Computed values

DFT (PBEsol) predicts that Ni1 Pd1 Si1 (P63/mmc) has a mean atomic volume of 12 Å^3/atom.

In experiments on TaFeSb (F-43m), the band gap is 0.53 eV (room-temperature FTIR reflectance). GW (G0W0@PBE) predicts that half-Heusler TaFeSb has a calculated band gap of 0.6 eV.

MACE-MPA-0 (machine-learned potential) predicts that Li2 O6 W1 Zr1 (R3) (ε_biax = -1% in the (0001) plane) has a mean atomic volume of 11 Å^3/atom.

PBE+U predicts that Mg3Ni2O6 (R-3c) has an a of 8.703 Å and a cell parameter along the c axis of 10.06 Å.

As measured, TiO (Fm-3m) has a volume of 9.89 Å³/atom (diffraction). MACE-MPA-0 (machine-learned potential) gives ε-titanium monoxide a mean atomic volume of 10 Å^3/atom.

DFT (PBE) predicts that Co1 Cu1 In1 (P63/mmc) has a mean atomic volume of 15 Å^3/atom.

CHGNet 0.3.0 (machine-learned potential) predicts that titanium monoboride (Pnma) (ε_biax = +2% in the (100) plane) has a ΔE vs. the undeformed cell of 6.040 meV/atom and an average of the two in-plane principal stresses (tension taken as positive) of 4.258 GPa.

DFT (PBE) predicts that Co3 Cu2 Pt3 (R3m) has a magnetic moment of 0.8 μB per atom.